{"formula": "rhombohedral Sr₂BN₂Cl", "sg": "R-3m", "xc": "GGA-PBEsol", "elastic modulus C33 [GPa]": 75.42, "elastic modulus C44 [GPa]": 11.72, "Poisson's ratio from the Hill-averaged bulk and shear moduli": 0.348, "longitudinal sound speed in the polycrystalline material [km s⁻¹]": 4.670, "vt (polycrystal) [km s⁻¹]": 2.256, "Debye temperature (elastic) [K]": 277.0}
{"formula": "trigonal SiSn", "sg": "P3m1", "xc": "r2SCAN meta-GGA", "elastic modulus C33 [GPa]": 133.5, "elastic modulus C44 [GPa]": 36.93, "Poisson's ratio from the Hill-averaged bulk and shear moduli": 0.228, "empirical Vickers hardness estimate [GPa]": 6.344, "longitudinal sound speed in the polycrystalline material [km s⁻¹]": 5.152, "vt (polycrystal) [km s⁻¹]": 3.059}
{"formula": "hexagonal BN", "sg": "P-6m2", "xc": "DFT-LDA", "elastic modulus C33 [GPa]": 31.64, "elastic modulus C44 [GPa]": 6.44}
{"formula": "tetragonal Hf₃Sr₂BaO₉", "sg": "P4/mmm", "xc": "GGA-PBEsol", "elastic modulus C33 [GPa]": 367.1, "elastic modulus C44 [GPa]": 85.49, "Poisson's ratio from the Hill-averaged bulk and shear moduli": 0.248, "longitudinal sound speed in the polycrystalline material [km s⁻¹]": 6.331, "vt (polycrystal) [km s⁻¹]": 3.663, "Debye temperature (elastic) [K]": 503.3}
{"formula": "MgCdZn2O4", "sg": "P3m1", "xc": "GGA-PBE", "elastic modulus C33 [GPa]": 184.4, "elastic modulus C44 [GPa]": 27.46, "Poisson's ratio from the Hill-averaged bulk and shear moduli": 0.365, "longitudinal sound speed in the polycrystalline material [km s⁻¹]": 5.539, "vt (polycrystal) [km s⁻¹]": 2.555, "Debye temperature (elastic) [K]": 360.6}
{"formula": "In3N2Sb", "sg": "I-4m2", "xc": "GGA-PBEsol", "elastic modulus C33 [GPa]": 95.51, "elastic modulus C44 [GPa]": 2.92, "Poisson's ratio from the Hill-averaged bulk and shear moduli": 0.459, "longitudinal sound speed in the polycrystalline material [km s⁻¹]": 3.747, "vt (polycrystal) [km s⁻¹]": 1.028, "Debye temperature (elastic) [K]": 127.1}
{"formula": "GePb4", "sg": "R-3m", "xc": "GGA-PBEsol", "elastic modulus C33 [GPa]": 50.24, "elastic modulus C44 [GPa]": 10.28}
{"formula": "La2Se3", "sg": "R-3m", "xc": "PBE+D3(BJ)", "elastic modulus C33 [GPa]": 32.75, "elastic modulus C44 [GPa]": 5.67, "Poisson's ratio from the Hill-averaged bulk and shear moduli": 0.332}
{"formula": "BiSbSe2Te", "sg": "R3m", "xc": "DFT-LDA", "elastic modulus C33 [GPa]": 60.21, "elastic modulus C44 [GPa]": 38.94}
{"formula": "CdHgS2", "sg": "P-4m2", "xc": "GGA-PBE", "elastic modulus C33 [GPa]": 64.11, "elastic modulus C44 [GPa]": 24.73, "Poisson's ratio from the Hill-averaged bulk and shear moduli": 0.357, "longitudinal sound speed in the polycrystalline material [km s⁻¹]": 3.551, "vt (polycrystal) [km s⁻¹]": 1.675, "Debye temperature (elastic) [K]": 188.3}
{"formula": "WSe2", "sg": "P63/mmc", "case": "on the lattice of WS2", "xc": "r2SCAN+rVV10", "elastic modulus C33 [GPa]": 153.1, "elastic modulus C44 [GPa]": 44.19, "Poisson's ratio from the Hill-averaged bulk and shear moduli": 0.234, "observed": "WSe2 (2H, P63/mmc): C33 = 52.1 GPa (few layers, 300 K, Raman spectroscopy with linear chain analysis), C44 = 18.6 GPa (few layers, 300 K, Raman spectroscopy with linear chain analysis)"}
{"formula": "trigonal Mo₂SSe₃", "sg": "P-3m1", "xc": "PBE+D3(BJ)", "elastic modulus C33 [GPa]": 64.79, "elastic modulus C44 [GPa]": 21.58, "Poisson's ratio from the Hill-averaged bulk and shear moduli": 0.203}